Crystal  Symmetry  System  experimental value  Functional  Remark  Result
MgTe7Zn6  R3m, rhombohedral  -  -  DFT (PBEsol)  -  mean electron effective mass 0.09 electron masses
B1 cesium fluoride  -  -  a = 6.01 Å (cF8), density 4.638 g/cm³  DFT (PBEsol)  -  lattice constant a 5.948 Å; density 4.794 g/cm³; mean distance to the nearest neighbour 2.974 Å
CdMgMn2Te4  R3m, rhombohedral  -  -  MACE-MPA-0 (machine-learned potential)  not the ground state  lowest optical phonon at the zone centre (negative if imaginary) 23.79 cm⁻¹
CoHf5Ru4  P4/mmm, tetragonal  -  -  DFT (PBEsol)  -  lattice constant a 3.200 Å; lattice constant c 15.85 Å; density 13.86 g/cm³; mean distance to the nearest neighbour 2.757 Å
Co4In3Mn  R-3m, rhombohedral  +0.5% biaxial strain in the (0001) plane  -  DFT (PBEsol)  -  volume 13.8 Å³ per atom
BaCaCdSb2  Cmc2_1, orthorhombic  +3% uniaxial strain along [100]  -  PBEsol+D3  doubtful: the gap is so narrow that the bands may be crossed or inverted  calculated band gap 0.06 eV
Hg3Mg2Te7Zn2  R3m, rhombohedral  -  -  SevenNet-0+D3(BJ) (machine-learned potential)  -  elastic constant C44 8.27 GPa; Poisson's ratio (Hill average) 0.394; longitudinal speed of sound in a polycrystal 2.966 km/s; transverse speed of sound in a polycrystal 1.242 km/s; elastic Debye temperature 131.2 K
NiS6Ti3  R-3, rhombohedral  +1.5% uniaxial strain along [1-100]  unstrained NiS6Ti3 (R-3): a = 5.88, c = 16.98 Å (diffraction)  r2SCAN meta-GGA  -  lattice constant a 5.945 Å; lattice constant c 16.88 Å; density 3.841 g/cm³; mean distance to the nearest neighbour 2.389 Å; shortest distance from Ni to its first shell of neighbours 2.361 Å; longest distance from Ni to its first shell of neighbours 2.393 Å
Ca3Ag3SbP2  P-6  on the lattice of Ca3Ag3AsP2  -  MS2  -  calculated band gap 0.00 eV
InS2Sb  P4/mmm, tetragonal  -  -  DFT (PBEsol)  -  volume 22.6 Å³ per atom
CsHgScCl6  P312  -  -  r2SCAN meta-GGA  doubtful  hole mass (harmonic mean over directions) 5.363 m_e
Co2La3Sn7  Cmmm, orthorhombic  -  -  TM  doubtful: it includes the strain energy of another functional's geometry  formation energy -0.71 eV per atom
BaGa5Ni2  Immm, orthorhombic  -  -  DFT (PBEsol)  -  lowest optical phonon at the zone centre (negative if imaginary) 55.23 cm⁻¹
zircon-type ytterbium arsenate  -  +1.5% uniaxial strain along [001]  -  r2SCAN meta-GGA  4f levels left out  energy relative to the unstrained cell 2.286 meV/atom; uniaxial stress, positive in tension 4.109 GPa
In2KNaO2  Cm, monoclinic  -  -  MACE-MPA-0 (machine-learned potential)  -  volume 22.4 Å³ per atom
C5FeO5  C2/c, monoclinic  at 1.5 GPa  -  HSE06+D3  -  longest distance from Fe to its first shell of neighbours 1.793 Å; change in volume -10.72 %
NiPd2Sc  P4/mmm, tetragonal  no spin  -  WC  -  calculated band gap 0.00 eV
silica  P6_322, hexagonal  -1% uniaxial strain along [1-100]  unstrained SiO2 (phase not stated): band gap 9.0 eV (indirect)  PBEsol+D3(BJ)  -  calculated band gap 6.10 eV
Cd2GeTe4  I-42m, tetragonal  -  -  DFT (PBEsol)  -  elastic Debye temperature 146.8 K
Al5Cu4Ru  C2/m, monoclinic  -  -  SCAN+rVV10  doubtful: it includes the strain energy of another functional's geometry  formation energy -0.36 eV per atom
ClMnO3  Cmc2_1, orthorhombic  -  -  HSE06+D3  -  longest distance from Cl to its first shell of neighbours 2.080 Å
Ru2Cu3  R-3m  -  -  PET-OMat-S (machine-learned potential)  -  shear modulus (Hill average) 77.22 GPa; Young's modulus (Hill average) 202.4 GPa; elastic constant C11 320.9 GPa; elastic constant C12 121.2 GPa; elastic constant C13 109.8 GPa; elastic constant C33 284.8 GPa
Al3Hf3PdRh2  P-62m, hexagonal  -2% biaxial strain in the (0001) plane  -  LAK  -  density of states within about 0.2 eV of the Fermi level 0.420 states/eV per atom
HfMoO10W2  Cm, monoclinic  -  -  DFT (PBEsol)  -  formation energy -2.39 eV per atom